cesium rhenium fluoride Cs2ReF6 (space group P-3m1, #164) / B3LYP / max. atomic spin moment m_s 1.548 μ_B
strontium molybdenum oxide Sr3MoO6 (space group C2/m, #12), under 20 GPa pressure / GW (G0W0@r2SCAN) / calculated direct band gap 4.436 eV / optical transition energy (median) 10.13 eV
strontium vanadium oxide Sr2V2O7 (space group C2/m, #12) / r2SCAN / calculated bandgap energy 3.6 eV; vs measured: Sr2V2O7 (P-1): band gap 2.97 eV (powder, UV-visible absorption edge)
TaSn2VTe7Se (space group Pm, #6), under 2 GPa pressure / r2SCAN+D3(BJ) / lattice parameter a 7.251 angstrom / b-axis lattice constant 3.723 angstrom / lattice parameter c 12.10 angstrom / mass density 7.339 g cm⁻³ / mean nearest-neighbour (NN) spacing 2.705 angstrom / minimum first-shell distance around Ta 2.744 angstrom
In4P2NSb (space group Pmm2, #25) / PBEsol / minimum optical phonon frequency ω_min at the Γ point (imaginary modes negative) 38.40 cm⁻¹
YCo5 (space group P6/mmm) / PBEsol / lattice parameter a 4.828 angstrom / lattice parameter c 3.892 angstrom / mass density 8.105 g cm⁻³ / mean nearest-neighbour (NN) spacing 2.459 angstrom / minimum first-shell distance around Co 2.394 angstrom / distance from Co to its farthest first-shell neighbor 2.414 angstrom; vs measured: a = 4.928, c = 3.992 Å (CaCu5 type), density 7.59 g/cm³ (hexagonal)
Ni7Ga3 (space group C2/m) / PBEsol / DOS within ~0.2 eV of E_F 0.730 states/eV per atom / Hill shear modulus 76.95 GPa / Young's modulus (Voigt–Reuss–Hill average) 204.6 GPa / Poisson's ratio from the Hill-averaged bulk and shear moduli 0.330 / polycrystalline longitudinal elastic wave velocity v_l 5.728 km s⁻¹ / v_t (polycrystal) 2.888 km s⁻¹
Ti-Ru-Pt compound TiRu2Pt (space group P4/mmm, #123) / PBEsol / DOS within ~0.2 eV of E_F 1.023 states/eV per atom / average band velocity magnitude at E_F 4.099 10⁵ m/s
Ta-Co-Ag compound Ta4Co7Ag (space group R-3m, #166), uniaxial strain ε = -3% along [1-100] / r2SCAN+rVV10 / magnetic moment per atom 0.9 Bohr magnetons per atom
LiTmSe2 (space group R-3m) / PBEsol / V/N 22 Å³/atom
C20H14N4 (space group P-1, #2), under 1.5 GPa pressure / rVV10 / V/N 9 Å³/atom; vs measured: C20H14N4 (P-1) at ambient pressure: volume 10.10 Å³/atom (150 K, diffraction)
barium strontium iodide Ba2SrI6 (space group P-62m, #189), uniaxial strain ε = +0.8% along [11-20] / HSE06 / lattice parameter a 9.159 angstrom / lattice parameter c 5.032 angstrom / mass density 5.075 g cm⁻³ / mean nearest-neighbour (NN) spacing 3.533 angstrom / minimum first-shell distance around Ba 3.495 angstrom / distance from Ba to its farthest first-shell neighbor 3.781 angstrom
CTe2 (space group P42/mnm, #136) / HSE06+D3 / mass density 3.666 g cm⁻³ / mean nearest-neighbour (NN) spacing 1.896 angstrom / lattice parameter a 7.080 angstrom / lattice parameter c 4.830 angstrom / d_avg (Te site to first-shell neighbours) 1.896 angstrom
Ge2N2O (space group Cmc21, #36) / HSE06 / calculated direct band gap 4.608 eV
MgB2GeO6 (space group R-3, #148), +3% [1-100]/[0001] shear strain / HSE06 / CBM effective mass 1.02 m₀
Hf5Se9Te (space group P3m1, #156) / r2SCAN+D3(BJ) / lattice parameter a 3.763 angstrom / lattice parameter c 31.33 angstrom / mass density 7.481 g cm⁻³ / mean nearest-neighbour (NN) spacing 2.676 angstrom / minimum first-shell distance around Hf 2.640 angstrom / distance from Hf to its farthest first-shell neighbor 2.865 angstrom